Benchmark for chalcopyrite CdSnAs2

### Electron mass
| source | value | notes |
|---|---|---|
| HSE06+SOC | 0.028 m_e | calculated |
| experiment | 0.02 m_e | polycrystal, analysis of conductivity |
| experiment | 0.015 m_e | chalcopyrite, 300 K |

### Lattice constant a
| source | value | notes |
|---|---|---|
| vdW-DF2 | 6.408 Å | calculated |
| HSE06+D3 | 6.058 Å | calculated |
| r2SCAN+D3 | 6.112 Å | calculated |
| LDA | 6.038 Å | calculated |
| PBE0 | 6.14 Å | calculated |
| PBEsol | 6.109 Å | calculated |
| r2SCAN0 | 6.107 Å | calculated |
| PBE | 6.215 Å | calculated |
| OFR2 | 6.105 Å | calculated |
| SCAN | 6.127 Å | calculated |
| PBE+D3 | 6.133 Å | calculated |
| HSE06 | 6.145 Å | calculated |
| r²SCAN | 6.146 Å | calculated |
| HSEsol | 6.079 Å | calculated |
| experiment | 6.092 Å | chalcopyrite, X-ray diffraction |